Calculated properties

InWMoO₄ (space group P1) by r2SCAN -> volume 15.3 Å³/atom
Cu₁₉Sn₂₀I (space group P3m1) by r2SCAN+rVV10 -> total magnetic moment per atom 0.00 μB/atom
Sr₂ZrGeO₆ (space group I4/m) by SCAN -> ρ 5.84 g/cm^3
Zr₁₀Ta₇C₁₆O₂ (space group P3̄m1) by r2SCAN -> formation energy from the elements -1.12 eV/atom
3R-GaSe by HSE06+D3 -> calculated E_g (direct) 1.81 eV, calculated SOC-corrected band gap 1.71 eV, ρ 5.21 g/cm^3, formation energy with respect to competing phases -85 meV per atom [lab value: band gap = 2.01 eV (295 K, photoluminescence peak), band gap = 2.0 eV; GaSe (hexagonal (lamellar)): density = 5.01 g/cm³]
Ti15Sn4WO40 (space group P1) by r2SCANh -> calculated energy band gap 0.95 eV
Sr2PbAl2O3 (space group R32) by r2SCANh -> volume 19.9 Å³/atom
CaLa₂O₂ (space group I4/mmm) by r2SCAN -> ⟨γ⟩_Wulff 0.49 J/m^2, flatness of the equilibrium crystal habit 1.31, particle elongation (Gibbs–Wulff construction) 1, sphericity (Wulff construction) 0.88, energy of formation for a particle 5 nanometres in size -2.302 eV/atom